Simulation summary

According to DFT (LDA), In3GaTeSe3 in Pm, no. 6 (-2.25% biaxial strain in the (001) plane) has an electron effective mass of 0.08 electron masses. At the PBE+D3(BJ) level, AlBNP in P-6m2, no. 187 (+3% shear strain between [1-100] and [11-20]) (remark: doubtful) shows a static dielectric constant of 16. According to rigid-ion Morse (force field), MgZnGeO4 in I212121, no. 24 (-1.2% uniaxial strain along [010]) has a volume of 12 Å³ per atom. At the DFT-PBE level, InGaNAs in R3m shows a lattice constant a of 3.812 Å, a lattice constant c of 18.77 Å, a density of 5.768 g/cm³, a mean distance to the nearest neighbour of 2.158 Å, a shortest distance from Ga to its first shell of neighbours of 1.964 Å and a longest distance from Ga to its first shell of neighbours of 1.964 Å. At the DFT-PBE level, CaOsO2S in P4/mmm, no. 123 shows a density of states within about 0.2 eV of the Fermi level of 0.420 states/eV per atom. According to SevenNet-0+D3(BJ) (machine-learned potential), calomel (mercury(I) chloride) has a volume of 28 Å³ per atom. In the lab, it shows a volume of 27.35 Å³/atom (diffraction). At the PBE0@PBE level, Ge3SiO8 in Cmmm, no. 65 shows a computed band gap of 4.5 eV. According to DFT-PBEsol, Na2SnWO6 in R-3 has a hole mass (harmonic mean over directions) of 3.040 m_e, a shear modulus (Hill average) of 57.98 GPa, a Young's modulus (Hill average) of 153.2 GPa, an elastic constant C11 of 259.1 GPa and an elastic constant C12 of 88.35 GPa. At the DFT-PBE level, BaSrTiSnO6 in F-43m, no. 216 (-4.5% biaxial strain in the (001) plane, other dimensions held) shows a computed smallest direct gap of 3.538 eV. According to PBE+D3(BJ), magnesium silicon nitride in P3m1, no. 156 (at 12 GPa) has a volume of 10 Å³ per atom. At the rSCAN level, Cd5SSe4 in R3m shows a hole mass (harmonic mean over directions) of 0.253 m_e. At the DFT (r2SCAN) level, δ′-niobium mononitride in P63/mmc, no. 194 shows a density of states within about 0.2 eV of the Fermi level of 0.176 states/eV per atom. According to RPBE, HfZrTi2Si4 in Pm, no. 6 has a volume of 17 Å³ per atom. At the DFT-PBEsol level, SnO2 in C2/c shows a volume of 16 Å³ per atom. As measured, SnO2 (P42/mnm) has a volume of 11.91 Å³/atom (diffraction). At the DFT-PBEsol level, Al2Ru in Fm-3m shows an elastic constant C44 of 41.28 GPa, a Poisson's ratio (Hill average) of 0.358, a longitudinal speed of sound in a polycrystal of 6.037 km/s, a transverse speed of sound in a polycrystal of 2.837 km/s and an elastic Debye temperature of 373.9 K. As measured, Al2Ru (orthorhombic TiSi2 type, Fddd) has a Debye temperature of 520 K (ceramic, from elastic constants, ultrasonic pulse echo). According to DFT-PBE, FePtPdNi in Pmmm, no. 47 (+2.4% biaxial strain in the (010) plane, other dimensions held) has a density of states within about 0.2 eV of the Fermi level of 0.888 states/eV per atom, a spin polarisation near the Fermi level of -57.08 %, a largest spin moment on one atom of 3.235 μB and a mean in-plane stress, positive in tension of 8.730 GPa. At the GFN1-xTB (tight binding) level, SiGe in R-3m, no. 166 (+2% biaxial strain in the (0001) plane) shows a computed band gap of 0.0 eV. Measurements on Si0.5Ge0.5 (alloy, amorphous) find an optical gap of 1.45 eV (film, hydrogenated a-Si,Ge:H, about 50 at.% Ge, glow discharge, Tauc plot). According to DFT-PBEsol, In4PAs2Sb in Cm, no. 8 (-2.25% biaxial strain in the (001) plane) has a lattice constant a of 14.06 Å, a lattice constant b of 4.234 Å, a lattice constant c of 7.643 Å, a density of 5.628 g/cm³, a mean distance to the nearest neighbour of 2.590 Å and a shortest distance from Sb to its first shell of neighbours of 2.735 Å. According to r²SCAN+D3(BJ), Nb3AlC2 in P63/mmc, no. 194 (-2% biaxial strain in the (0001) plane) has a density of states within about 0.4 eV of the Fermi level of 0.214 states/eV per atom. According to DFT-PBE, an ultrathin sheet of Ga3Se2S (-1.5% biaxial strain in its plane) has an energy relative to the unstrained cell of 4.527 meV/atom and a mean in-plane stress, positive in tension of -1.457 N/m. At the DFT (r2SCAN) level, RhCoAs in Pnma, no. 62 (+3.6% uniaxial strain along [010]) (remark: doubtful: it includes the strain energy of another functional's geometry) shows an energy relative to the unstrained cell of 13.91 meV/atom. According to PBE+U, Mn3CoF8 in P-4, no. 81 has a magnetic moment of 0.0 μB per atom. According to DFT-PBE, yttrium tantalate in P21, no. 4 (+1% biaxial strain in the (010) plane, other dimensions held) has a computed band gap of 3.2 eV. When unstrained YTaO4 (phase not stated) is measured, the optical gap is 5.1 eV (absorbance spectrum). At the CHGNet 0.3.0 (machine-learned potential) level, HfWCo in Fmmm, no. 69 (-0.75% biaxial strain in the (100) plane) shows an energy relative to the unstrained cell of 1.296 meV/atom and a mean in-plane stress, positive in tension of -1.675 GPa. According to Tersoff (force field), Ge7Si5 in Cm, no. 8 (-2.4% biaxial strain in the (001) plane) has a volume of 21 Å³ per atom. According to SCAN, BaPbHf2O6 in Pmm2 has a formation energy of -3.3 eV per atom. At the MEAM (force field) level, Mn2FeNi9 in Cmmm (-2% biaxial strain in the (001) plane) shows an energy relative to the unstrained cell of 6.499 meV/atom and a mean in-plane stress, positive in tension of -4.750 GPa. According to DFT-PBE, PtNi3Ge2Si2 in Pm, no. 6 has a density of states within about 0.4 eV of the Fermi level of 0.304 states/eV per atom. According to MACE-MPA-0 (machine-learned potential), CoCu in P-6m2, no. 187 has a bulk modulus of 152 GPa. At the LDA (VWN) level, ScSbSe2Te in R3m, no. 160 shows a hole mass (harmonic mean over directions) of 0.786 m_e. According to DFT (LDA), rhombohedral potassium niobium oxide (+0.8% biaxial strain in the (0001) plane) (remark: without LO-TO splitting) has a highest zone-center phonon of 539 cm⁻¹. In the lab, unstrained KNbO3 (R3m) shows a highest zone-centre phonon of 600 cm⁻¹ (A1(TO) frequency). According to PBE+D3, caesium selenide in P63/mmc, no. 194 has a volume of 44 Å³ per atom.